According to HSE, Ge2BiSbS6 (space group Cm) has a computed bandgap energy of 1.09 eV.
At the GGA-PBEsol level, Zr3Hf3Ge2Si (space group P-62m) shows an enthalpy of formation of -0.71 eV per atom.
At the GGA-PBEsol level, Sn3GeSi8 (space group Cm) (-1.5% uniaxial strain along [001]) shows a mean density of states in a window of roughly ±0.4 eV centred on EF of 0.118 states/eV per atom, an E(ε) − E(0) of 1.522 meV atom⁻¹ and an axial stress under uniaxial loading (tensile positive) of -1.321 GPa.
At the rev-vdW-DF2 level, C6H2Br2N2O (space group P212121) (remark: doubtful) shows a harmonic mean of the directional hole effective masses of 6.030 m0.
According to PET-OMAD-S+D3(BJ) (machine-learned potential), bismuthinite (Bi2S3) (space group Pnma) (biaxial ε∥ = +1.5%, (100) plane) has an E(ε) − E(0) of 3.080 meV atom⁻¹ and a mean in-plane normal stress in the tension-positive convention of 1.404 GPa.
According to LDA, PbCl2-type SnCl2 (relaxed from Pnma) has an enthalpy of formation of -1.20 eV per atom. Measurements on it find a formation enthalpy of -325.1 kJ/mol (298 K, tabulated standard enthalpy of formation).
At the LAK level, SnTaZrS6 (space group Cm) (remark: doubtful: it includes the strain energy of another functional's geometry) shows an enthalpy of formation of -1.13 eV per atom.
At the LDA level, Ga6NiSr (space group P4/mmm) shows an enthalpy of formation of -0.43 eV per atom.
At the rVV10 level, In3Se4 (space group R-3m) (-1.2% uniaxial strain parallel to [1-100]) shows an atomic volume of 26.3 Å^3/atom.
At the PBEsol+SOC level, GaCrB2O6 (space group R-3) (parallel spins) shows a computed bandgap energy of 2.09 eV.
According to rMS-RPBEl, AlPt2 (space group Pmma) has a mean density of states in a window of roughly ±0.4 eV centred on EF of 0.242 states/eV per atom.
At the r²SCAN level, ordered CdS0.25Se0.5Te0.25 (space group I-42m) shows a K0 of 51 GPa.